DFT results

At the rVV10 level, Zr2TiS3H3Cl3 [Cm, no. 8] shows a computed smallest direct gap of 1.562 eV. According to r2SCAN+D3(BJ)+SOC, In2Ga2AlAs5 [R3m, no. 160] has a computed smallest direct gap of 0.323 eV. At the r2SCAN50 level, cadmium gallium selenide [P-42m, no. 111] shows a computed smallest direct gap of 4.491 eV. Experimentally, CdGa2Se4 (I-4) has a smallest direct gap of 2.43 eV (direct, optical absorption). According to rMS-RPBEl, potassium bismuth sulfide [P-3m1, no. 164] has a computed smallest direct gap of 1.984 eV. When KBiS2 (alloy, Fm-3m) is measured, the band gap is 1.23 eV (diffuse reflectance). At the rev-vdW-DF2 level, Ba4SrTe5 [R-3m, no. 166] (uniaxial strain ∥ [0001]: +2.4%) shows a computed smallest direct gap of 1.999 eV. According to HSE06, zinc-blende indium phosphide (applied [001]–[110] shear of +5.4%) has a computed smallest direct gap of 1.147 eV, a strain energy per atom of 10.99 meV atom⁻¹ and a τ of 2.537 GPa. When unstrained InP (cubic (-43m), F-43m) is measured, the band gap is 1.35 eV. At the rVV10 level, trifluorosilane [Cmc2_1, no. 36] shows a computed smallest direct gap of 8.073 eV. According to HISS, β-lutetium pyrosilicate has a computed smallest direct gap of 7.466 eV. In experiments on it, the optical gap is 7.15 eV (10 K, exciton peak in synchrotron VUV luminescence excitation). According to LC-ωPBE, aluminum nitride [Fm-3m, no. 225] has a computed smallest direct gap of 13.13 eV. In the lab, AlN (F-43m) shows a smallest direct gap of 5.93 eV (film, spectroscopic ellipsometry). According to HSE06, SrLa2ZrO6 [R3, no. 146] has a computed smallest direct gap of 6.049 eV and a directionally averaged hole effective mass (harmonic mean) of 2.040 m0. According to HSE06, CuHg2GaS4 [I-4, no. 82] has a computed smallest direct gap of 0.979 eV. At the GW (G0W0@PBE) level, CsHO [Cmc2_1, no. 36] (biaxially strained by -1.5% in the (001) plane) shows a computed smallest direct gap of 6.015 eV. At the GW (G0W0@HSE06) level, lithium metathiogermanate [Cc, no. 9] shows a computed smallest direct gap of 4.736 eV. At the HSE06 level, AlNbO4 [I-4m2] shows a computed smallest direct gap of 3.334 eV. According to r²SCAN, YScAlN3 [P3m1, no. 156] (uniaxial strain ∥ [1-100]: -0.8%) has a computed smallest direct gap of 1.927 eV. According to LAK, ScAlN2 [R-3m, no. 166] has a computed smallest direct gap of 3.230 eV. At the DD-r2SCANH level, NaIn3P2Te2 [P-4m2, no. 115] (in the unit cell of NaIn3P2Se2) shows a computed smallest direct gap of 2.002 eV. At the B3LYP+SOC level, SrHOI [P63mc] (at 3 GPa) shows a computed smallest direct gap of 4.925 eV. At the r2SCAN+rVV10 level, SiGeO4 [I4_1/a, no. 88] shows a computed smallest direct gap of 4.424 eV. According to HSE06, Ca2MgO3 [Immm, no. 71] (pressurized to 1.5 GPa) has a computed smallest direct gap of 5.939 eV. At the HSE06 level, MgBeCd4Se2Te4 [C2, no. 5] shows a computed smallest direct gap of 1.768 eV. According to WC, Ba2ReH7 [Cm, no. 8] has a computed smallest direct gap of 1.558 eV. According to revM06, BaSr2Ga4O9 [R32, no. 155] has a computed smallest direct gap of 5.957 eV. At the HSE06 level, Zn6Se2TeS3 [P1] shows a computed smallest direct gap of 2.561 eV. At the LDA level, Ag2TeBr6 [R-3] shows a computed smallest direct gap of 1.487 eV. At the AM05 level, bismuth antimonate [I4_1/a, no. 88] shows a computed smallest direct gap of 2.298 eV. At the LDA level, Sr2CaS3 [P-3m1] shows a computed smallest direct gap of 2.702 eV. At the HSE06 level, Cd5HgS4Se2 [P-3m1, no. 164] (remark: doubtful) shows a computed smallest direct gap of 0.420 eV. At the evGW0@PBEsol level, Ga2S2Te [Cc, no. 9] (uniaxial strain ∥ [100]: +1.5%) shows a computed smallest direct gap of 2.975 eV. At the HSE06 level, Ag2CdSnSTe3 [Cm, no. 8] (uniaxial strain ∥ [010]: -1%) shows a computed smallest direct gap of 0.398 eV. According to HSE06, PbNb2O6 [C2/m] (+3% biaxial strain in the (001) plane, other dimensions held) has a computed smallest direct gap of 4.306 eV, a strain energy per atom of 21.19 meV atom⁻¹ and an average in-plane stress (tensile positive) of 7.160 GPa. At the B3LYP level, ZrP2O6F2 [P-3m1, no. 164] (biaxially strained by +2% in the (0001) plane) shows a computed smallest direct gap of 6.044 eV.